| compound | symmetry | case | theory | remark | result | measured |
|---|---|---|---|---|---|---|
| Ag₃LiS₃SeTi | R3m | - | DFT (PBEsol) | - | mean electronic dielectric constant ε∞ 6.294; long-wavelength index of refraction (isotropic average) 2.509 | - |
| orthorhombic vanadium pentoxide | Pmmn | uniaxial strain ∥ [010]: +3% | DFT-LDA | - | calculated energy gap 1.75 eV | unstrained V2O5 (Pmmn): optical gap 2.31 eV (powder, diffuse reflectance) |
| Cu₂EuSn₂ | C2/m | keeping the CaCu₂Sn₂ lattice | MGGAC | - | spin polarization P close to the Fermi level 61.88 %; largest single-site spin moment (m_max) 6.504 Bohr magnetons | - |
| ZrTi2AlIn2 | I4/mmm | - | DFT (r2SCAN) | - | atomic volume 19.0 A^3/atom | - |
| CuGe₂Zr | P4/nmm | - | MACE-MPA-0 (machine-learned potential) | - | atomic volume 16.8 A^3/atom | - |
| Co2MnFe | P4/mmm | - | DFT-LDA | doubtful: it includes the strain energy of another functional's geometry | excess enthalpy over a mechanical mixture of Pm3̄m CoFe and Pm3̄m CoMn -11.44 meV per atom | - |
| SrBi2Ga2O7 | R32 | - | hybrid DFT (HSE06) | - | calculated energy gap 4.44 eV | - |
| CaO₆PtW | P312 | - | PET-OMat-S (machine-learned potential) | - | frequency of the lowest Γ-point optical mode (negative values denote imaginary frequencies) 129.4 cm^-1 | - |
| Ca8SnGeP2 | I4/mmm | at 2 GPa | DFT-LDA | - | frequency of the lowest Γ-point optical mode (negative values denote imaginary frequencies) 84.86 cm^-1 | - |
| Nb3V3Al2 | I4mm | - | DFT (r2SCAN) | - | density ρ 6.428 g/cc; average nearest-neighbour interatomic distance 2.683 Å; a-axis length 4.550 Å; lattice constant c 12.12 Å; average distance between V and its 8 nearest neighbours 2.688 Å; average distance between Nb and its 8 nearest neighbours 2.742 Å | - |
| CoCu₃ | R3̄m | keeping the CoPt₃ lattice | PBEsol+DMFT | - | largest local d moment surviving at long times in the paramagnet 1.758 Bohr magnetons; maximum short-time (τ = 0) d-shell moment 1.927 Bohr magnetons | - |
| Ni3N | P6322 | - | PET-OMat-S (machine-learned potential) | - | atomic volume 9.8 A^3/atom | - |
| LuPd₂Sb₂Zr | P3̄m1 | keeping the LaZrPd₂Sb₂ lattice | DFT (PBEsol) | - | frequency of the lowest Γ-point optical mode (negative values denote imaginary frequencies) -72.67 cm^-1 | - |
| SrCdSi | I-4m2 | - | DFT (r2SCAN) | - | electronic DOS in a window of about ±0.2 eV centered on the Fermi energy 0.469 states/eV per atom; directionally averaged bare plasma frequency 2.962 eV; intraband plasma frequency ωp (E ∥ ab) 3.338 eV; free-carrier plasma energy in the c direction 2.007 eV; (ρλ)_avg over directions 25.88 10⁻¹⁶ Ω m²; bulk resistivity × MFP, basal plane 20.25 10⁻¹⁶ Ω m² | - |
| P₂ScSi₂Zr | P4mm | keeping the ScZrSi₂As₂ lattice | hybrid DFT (HSE06) | without LO-TO splitting | highest optical phonon frequency at Γ 312 cm^-1 | - |
| In₂Pt | I4/mcm | keeping the RhIn₂ lattice | LDA (VWN) | doubtful | electronic DOS in a window of about ±0.2 eV centered on the Fermi energy 0.477 states/eV per atom | - |